First-principles data

Within r2SCAN meta-GGA, FeNbO4 in #109 is found to have a bulk modulus of 211 GPa.

NiIn8As7S32 in #5 was studied in r²SCAN+rVV10, where its shear modulus equals 11 GPa and its Young's modulus equals 29 GPa.

Within GW (G0W0@r²SCAN), 9R-BaSiO3 (start: r²SCAN) is found to have a calculated band gap of 6.37 eV.

Within r2SCAN meta-GGA, HfZrB4 in #47 is found to have a shear modulus of 246 GPa and a Young's modulus of 555 GPa. When HfZrB4 (alloy, P6/mmm) is measured, the Young's modulus is 528.2 GPa (98% dense, micro-indentation).

Within r2SCAN meta-GGA, PtCu5Al2 in #55 is found to have a net magnetic moment of 0.00 μB/atom.

A (30-1) slab of GaTi6N3 in #11 was studied in r2SCAN meta-GGA, where its surface energy equals 1.83 J/m2.

Within r2SCAN meta-GGA, RbPrO2 in R-3m (remark: 4f moments left out) is found to have a net magnetic moment of 0.00 μB/atom.

NaNdS2 in #166 was studied in HSE06 hybrid DFT (remark: 4f levels left out), where its calculated least direct gap equals 3.67 eV and its calculated band gap with spin-orbit coupling equals 2.98 eV.

Tb2GeCl2 in P-3m1 was studied in HSE06 hybrid DFT (remark: 4f levels left out), where its calculated band gap equals 0.39 eV.

Within r2SCAN meta-GGA, a (131) slab of CaMg7Cd8Te4Se12 in #1 is found to have a surface energy of 0.41 J/m2.

Na2Si2O5 in #60 was studied in r2SCAN meta-GGA, where its shear modulus equals 28 GPa and its Young's modulus equals 69 GPa. Measurements on Na2Si2O5 (amorphous) find a shear modulus of 22.9 GPa and a Young's modulus of 60.3 GPa.

BiInTeO6 in #150 was studied in r2SCAN meta-GGA, where its calculated band gap equals 2.61 eV.

Within r²SCAN+rVV10, Mo3I8 in #164 is found to have a shear modulus of 13 GPa and a Young's modulus of 32 GPa.

Within HSE06 hybrid DFT, Y3Cu4W8AsO32 in #5 (without spin polarization) is found to have a formation energy of -2.11 eV/atom.

Within r2SCAN meta-GGA, Zr3TiZn4 in P4/mmm is found to have a formation energy of -0.30 eV/atom.

Within HSE06 hybrid DFT, monazite-type NdAsO4 (remark: 4f levels left out) is found to have a calculated band gap of 6.24 eV.

Within r2SCAN meta-GGA, NaRu2Ga2C in #123 is found to have an elongation of the equilibrium shape of 1, a flatness of the equilibrium shape of 1.61, a share of the equilibrium shape on its main form of face of 30 %, a mean surface energy of the equilibrium shape of 1.25 J/m², a formation energy of a 5 nm particle of 0.069 eV per atom and a sphericity of the equilibrium shape of 0.91.

Within r²SCAN+rVV10, the (11-23) surface of Ca2Pd3Cu in R-3m is found to have a work function of 3.49 eV.

Within r²SCAN+rVV10, a (211) slab of TiIr in #221 is found to have a work function of 4.13 eV.

Cs12ScIr3F28 in #71 was studied in r2SCAN meta-GGA, where its density equals 4.98 g/cm³, its energy above competing phases equals -8 meV/atom, its cohesive energy equals 4.05 eV/atom and its states at Fermi level equals 0.35 per eV per atom.

Mg15ZnNb32O96 in C2 was studied in HSE06 hybrid DFT, where its calculated band gap with spin-orbit coupling equals 5.19 eV.

Within r2SCAN meta-GGA, the (310) surface of rock-salt TiC in Fm-3m is found to have an adsorption energy of whole H2O in r2SCAN of -1.11 eV.

Within r²SCAN+U, a (010) slab of NiO(OH) in #8 is found to have a surface energy of 1.38 J/m2.

Within band alignment in G0W0 (on r²SCAN's bands), a (100) slab of CdInSbTe in #25 is found to have an ionisation energy by G0W0 of 5.43 eV and an electron affinity by G0W0 at the most stable face of 4.82 eV.